## C2 N4 Nb3 W3 in Cm, ε_biax = +0.75% in the (001) plane
DFT-PBE results
density of states within about 0.4 eV of the Fermi level: 0.191 states/eV per atom
energy relative to the unstrained cell: 2.421 meV/atom
mean in-plane stress, positive in tension: 4.967 GPa

## hexagonal lithium iodide, ε_biax = +1.2% in the (0001) plane
DFT-PBE results
lowest optical phonon at the zone centre (negative if imaginary): 33.68 cm⁻¹
mean electronic relative permittivity: 3.136
long-wavelength refractive index (mean over directions): 1.771
birefringence (extraordinary less ordinary index): 0.014
measured: unstrained LiI (Fm-3m): electronic permittivity 3.82 (square of refractive index, labelled sodium D line), refractive index 1.955 (at 589.3 nm)

## C4 Ge1 Si5 in I-4, ε_biax = +1% in the (001) plane
vdW-DF-cx results
calculated smallest direct gap: 1.157 eV

## S1 Te3 Zn4 in Cm, P1 ordering, 46% unlike pairs
LAK results
calculated band gap: 1.83 eV

## Al1 B1 Ba1 F2 O3 in P-62c, +1.5% axial strain along [0001] at fixed cross-section
HSE06@PBE results
calculated band gap: 8.15 eV
measured: unstrained Al1 B1 Ba1 F2 O3 (P-62c): optical gap 7.52 eV (UV absorption edge)

## Ge3Sn3N8 in Cc
DFT-HSE06 results
calculated smallest direct gap: 2.291 eV

## Ti2Fe4SnC in R-3m
PET-OMat-S (machine-learned potential) results
shear modulus (Hill average): 55.19 GPa
Young's modulus (Hill average): 147.1 GPa
elastic constant C11: 212.4 GPa
elastic constant C12: 111.1 GPa
elastic constant C13: 93.35 GPa
elastic constant C33: 314.6 GPa

## HgGaSn2O6 in R3, +2% biaxial strain in the (0001) plane
DFT-PBEsol results
volume: 12.6 Å³ per atom

## Mo1 N3 W2 in I4/mmm
DFT-r2SCAN results
density of states within about 0.2 eV of the Fermi level: 0.291 states/eV per atom

## Fe2Co2PdNi3 in Pmm2
EAM (force field) results
bulk modulus: 152 GPa

## Ru1 W1 in P-6m2
DFT-PBEsol results
elastic Debye temperature: 389.7 K

## VPt3 in Pm-3m
DFT-PBEsol results
density of states within about 0.2 eV of the Fermi level: 1.065 states/eV per atom
spin polarisation near the Fermi level: 74.41 %
shear modulus (Hill average): 123.9 GPa
Young's modulus (Hill average): 323.1 GPa
elastic constant C11: 392.1 GPa
elastic constant C12: 214.6 GPa

## Al3 As2 Sb1 in Imm2, under +3.38% shear between [100] and [001]
B3LYP results
calculated smallest direct gap: 2.476 eV

## Al1 Mg1 O4 Sc1 in R3m, ε_biax = +1% in the (0001) plane
rigid-ion Morse (force field) results
energy relative to the unstrained cell: 1.888 meV/atom
mean in-plane stress, positive in tension: 2.772 GPa

## Ca1 In1 in Pm-3m
DFT-PBE results
density of states within about 0.2 eV of the Fermi level: 0.499 states/eV per atom
mean Fermi velocity: 8.758 10⁵ m/s

## K1 Li1 O6 Ta2 in R32
DFT-PBE results
remark: doubtful: it includes the strain energy of another functional's geometry
energy of formation: -2.59 eV per atom